Computed values

Q: What does r2SCAN+U+rVV10 give for Y$_2$BiNiO$_6$ [P$\bar{1}$, no. 2]?
A: The volume is 12.7 Å³/atom.

Task: estimate the r²SCAN result for CsCe(BN$_2$)(CN$_2$) [P$\bar{1}$, no. 2].
Answer: volume 18.4 Å³/atom

Q: What does r2SCAN+rVV10 give for Bi2ZnZrO6 [Cc]?
A: The volume is 13.6 Å³/atom.

Q: What does r2SCAN+rVV10 give for YRu$_3$P$_4$ [P2$_1$/m, no. 11] (no spin)?
A: The volume is 15.3 Å³/atom.

Task: estimate the r²SCAN result for CoNbTe$_2$ [P2$_1$/c, no. 14].
Answer: volume 23.9 Å³/atom
Experiment gives it a volume of 22.37 Å³/atom (298 K, diffraction).

Q: What does r2SCAN+rVV10 give for TiSn$_2$As$_4$ [I4/mmm, no. 139]?
A: The volume is 22.5 Å³/atom.

Task: estimate the r²SCAN result for Mn$_2$TcO$_6$ [P$\bar{3}$1m, no. 162].
Answer: volume 9.6 Å³/atom

Q: What does r²SCAN give for Ba2Ge2Bi [C2/m]?
A: The volume is 35.3 Å³/atom.